Calculated properties

[r²SCAN] CoPd2 in Cmcm, spins up-up-down-down: net spin moment = 0.00 Bohr magnetons per atom
[PBEsol] ε-Ag₃Sn in Pmmn, #59, +1% equibiaxial strain in (100): atomic volume = 18.3 Å^3/atom; vs experimental value: unstrained Ag3Sn (Pmmn): volume = 18.49 Å³/atom (diffraction)
[HSE06] SrAg₂SnS₄ in I222, #23, uniaxial strain ε = -2.4% along [010]: lattice parameter a = 6.929 Å, lattice constant b = 7.044 Å, c lattice constant = 7.899 Å, density ρ = 4.741 g/cc, mean distance to the closest neighbouring atom = 2.520 Å, shortest Sr–X distance (X in the first shell) = 3.228 Å
[HSE06] ScSbSe₃, freestanding sheet, both in-plane lattice constants changed by +1.6%: theoretical E_g (direct) = 1.811 eV
[HSE06+D3] tin diselenide in P2₁/c, #14: atomic volume = 32.9 Å^3/atom; vs experimental value: SnSe2 (P-3m1): volume = 25.74 Å³/atom (diffraction)
[BEEF-vdW] Pb₂P₃O₁₀ in Cm, #8: N(E) within ~0.4 eV of E_F = 0.329 states/eV per atom
[HSE06] Zr₈Cu₂FeNi in P422, #89: atomic volume = 18.8 Å^3/atom
[RS-DDH] C₃H₃IN₂O₃ in P2₁/m, #11: theoretical band gap E_g = 5.42 eV
[MACE-MPA-0 (machine-learned potential)] LaNiO2 in P4/mmm, +2.4% uniaxial strain along [001], other dimensions held: energy relative to the unstrained structure = 2.973 meV/atom, uniaxial stress (tension positive) = 2.444 GPa
[PBEsol+SOC] LiSc₂OsO₆ in P2₁/c, #14: net spin moment = 0.27 Bohr magnetons per atom
[r²SCAN+D3(BJ)] C₁₂H₁₄Cl₂N₂O₈ in P1̄, #2: atomic volume = 9.9 Å^3/atom; vs experimental value: volume = 10.17 Å³/atom (120 K, diffraction)
[PBEsol] V₃NbCo₂ in P4/mmm, #123: N(E) within ~0.2 eV of E_F = 1.466 states/eV per atom, near-E_F spin polarization = 14.36 %, largest on-site spin moment = 0.772 μ_B, Hill shear modulus = 24.19 GPa, Young's modulus E in the Hill approximation = 69.65 GPa, elastic stiffness coefficient c11 = 235.8 GPa
[PET-OMat-S (machine-learned potential)] Zr₄MoCo in I422, #97: atomic volume = 19.9 Å^3/atom
[HSE06] Cu₂SnS₂Te in Imm2, #44: theoretical band gap E_g = 1.05 eV
[SCAN+rVV10] Nb₃CrN₄ in R3̄m, #166 (remark: doubtful): N(E) within ~0.2 eV of E_F = 0.408 states/eV per atom, largest on-site spin moment = 2.482 μ_B
[HSE06] Sc₂MoS in R3̄m, #166: atomic volume = 18.6 Å^3/atom